Simulation summary

We ran r2SCANh on Zn₂Ta₂O₇ (C2/m) (no spin) and found that its calculated band gap Eg is 4.9 eV.
When 4H-silicon carbide (P6₃mc) is calculated with HSE06 hybrid DFT, the calculated band gap Eg is 3.1 eV. In experiments on SiC (P63mc), the band gap is 3.2 eV (4H, scanning tunnelling spectroscopy).
When BaMn₂Fe₄O₁₁ (Cc) is calculated with r2SCAN+U, the calculated band gap Eg is 1.4 eV.
When Zr7TiV16O56 (R-3) is calculated with HSE06 hybrid DFT, the calculated band gap Eg is 3.9 eV.
When HgInAlTe₄ (I-4) is calculated with HSE06 hybrid DFT, the calculated band gap Eg is 1.8 eV.
We ran r2SCAN meta-GGA on Ni₂Bi₃ (C2/m) and found that its calculated band gap Eg is 0.0 eV.
We ran an optimally tuned hybrid on Ca₃Ti₂O₇ (Cmc2₁) and found that its calculated band gap Eg is 4.6 eV. Experiment gives it a band gap of 3.94 eV (single crystal, 300 K, optical absorption).
We ran r2SCAN+rVV10 on CuIn₂PS₂ (I-4m2) and found that its calculated band gap Eg is 0.2 eV.